A 2D form of molybdenum(IV) selenide was studied in LDA, where its electron affinity equals 4.0 eV. Within PET-OMat-S (machine-learned potential), titanium monoaluminide (P-6m2) (+1.6% equibiaxial strain in (11-20), other strain components zero) is found to have a lowest optical phonon at the zone centre (negative if imaginary) of 158.3 cm⁻¹. Cu7InO4 (C2/m) (+2.25% (001) biaxial strain) was studied in r²SCAN, where its volume equals 14 Å³ per atom. SnTiZr2S8 (P2/m) was studied in PBE+D3(BJ), where its volume equals 21 Å³ per atom. AgCsO (I4/mmm) (+2% equibiaxial strain in (001), other strain components zero) was studied in HSE, where its calculated band gap equals 2.6 eV. Within GGA-PBE, Co9NbTa2 (P4/mmm) (uniaxially strained by -1.5% along [110]) is found to have a mean transverse strain of 0.378 %. Mn3LiKSe6 (C2) (pressurized to 12 GPa) was studied in r²SCAN, where its net moment equals 0.1 μB per atom. Within r²SCAN, NbVSe4 (P2_1/c) is found to have a calculated band gap of 0.0 eV. Within r²SCAN+rVV10, Ga3B3N5As (P3m1) (remark: doubtful) is found to have a density of states within about 0.4 eV of the Fermi level of 0.105 states/eV per atom. B3N2P (Cm) (uniaxially strained by -2.4% along [010]) was studied in GFN1-xTB (tight binding), where its calculated band gap equals 2.3 eV. Within r²SCAN, VZr2HfN4 (Pmm2) is found to have a density of states within about 0.2 eV of the Fermi level of 0.273 states/eV per atom, a spin polarisation near the Fermi level of -3.63 % and a largest spin moment on one atom of 2.098 μB. Within HSEsol, AlScLa2O6 (P4/mmm) is found to have a calculated band gap of 4.2 eV. Within PBE+D3(BJ), TaBiTe4 (P-6m2) is found to have an energy of formation of -0.1 eV per atom. silver copper selenide (Cmcm) (shear strain of +5.4% between the [001] and [100] directions) was studied in PBEsol0, where its calculated band gap equals 1.3 eV. Within rev-vdW-DF2, VHfS4 (P-3m1) is found to have a calculated band gap of 0.0 eV. CrTi2N3 (P-3m1) (uniaxially strained by +4.5% along [0001]) was studied in r²SCAN, where its net moment equals 0.4 μB per atom. Within GGA-PBEsol, ordered TiPtGe0.5Si0.5 (P-4m2) is found to have an elastic constant C13 of 143.6 GPa, an elastic constant C33 of 235.0 GPa, an elastic constant C44 of 90.97 GPa, a Poisson's ratio (Hill average) of 0.325, a longitudinal speed of sound in a polycrystal of 5.272 km/s and a transverse speed of sound in a polycrystal of 2.686 km/s. Within GGA-PBEsol, LiC (Fm-3m) is found to have a density of states within about 0.2 eV of the Fermi level of 0.557 states/eV per atom, a mean Fermi velocity of 5.555 10⁵ m/s and an energy relative to the Immm structure of 1949 meV/atom. Al2LuYO6 (P2_1/c) was studied in SevenNet-l3i5 (machine-learned potential), where its lowest optical phonon at the zone centre (negative if imaginary) equals -85.11 cm⁻¹. In2GaP3 (Imm2) (+0.75% uniaxial strain along [100]) was studied in MACE-MPA-0 (machine-learned potential), where its volume equals 25 Å³ per atom. lanthanum orthotantalate (P2_1) was studied in MS2 (remark: doubtful: it includes the strain energy of another functional's geometry), where its energy of formation equals -3.3 eV per atom. ordered InTe0.5S0.5 (P4/mmm) was studied in r²SCAN, where its density of states within about 0.2 eV of the Fermi level equals 0.335 states/eV per atom and its mean Fermi velocity equals 9.475 10⁵ m/s. Within SevenNet-0 (machine-learned potential), barium zirconium oxide (I4/mcm) (uniaxially strained by -1.5% along [001]) (remark: doubtful) is found to have a lowest optical phonon at the zone centre (negative if imaginary) of -49.07 cm⁻¹. Within MACE-MPA-0+D3(BJ) (machine-learned potential), ordered In2.5Al0.5N2P (Cm) is found to have an elastic Debye temperature of 315.9 K. SnPbSSe (P-6m2) (pressurized to 1 GPa) was studied in LDA, where its calculated smallest direct gap equals 0.586 eV. Mo2WNb2 (C2/m) (uniaxially strained by +2.4% along [010]) was studied in GGA-PBEsol, where its longest distance from Mo to its first shell of neighbours equals 3.226 Å and its mean transverse strain equals -0.770 %. Within LDA, a 2D form of gallium monotelluride is found to have a lowest optical phonon at the zone centre (negative if imaginary) of 45.20 cm⁻¹. ordered Sn0.625Si0.375 (P1) (-1.6% (001) biaxial strain) was studied in SevenNet-0 (machine-learned potential), where its volume equals 27 Å³ per atom. Within r²SCAN+D3(BJ), BeBrCl (Ima2) (-2% uniaxial strain along [001]) (remark: doubtful) is found to have a hole mass (harmonic mean over directions) of 3.342 m_e. TaCl2Br2 (Cm) (pressurized to 3 GPa) was studied in PBE+D3(BJ), where its lattice constant a equals 11.52 Å, its lattice constant b equals 6.828 Å, its lattice constant c equals 8.153 Å, its density equals 5.754 g/cm³, its mean distance to the nearest neighbour equals 2.426 Å and its mean distance from the Ta site to its 6 nearest neighbours equals 2.480 Å. When FeCaO2 (P4/mmm) is measured, the volume is 12.69 Å³/atom (diffraction). infinite-layer FeCaO2 (P4/mmm) was studied in GGA-PBE, where its volume equals 12 Å³ per atom. Within MACE-MPA-0 (machine-learned potential), Al3Hf4C6 (P6_3/mmc) is found to have an energy of formation of -0.7 eV per atom.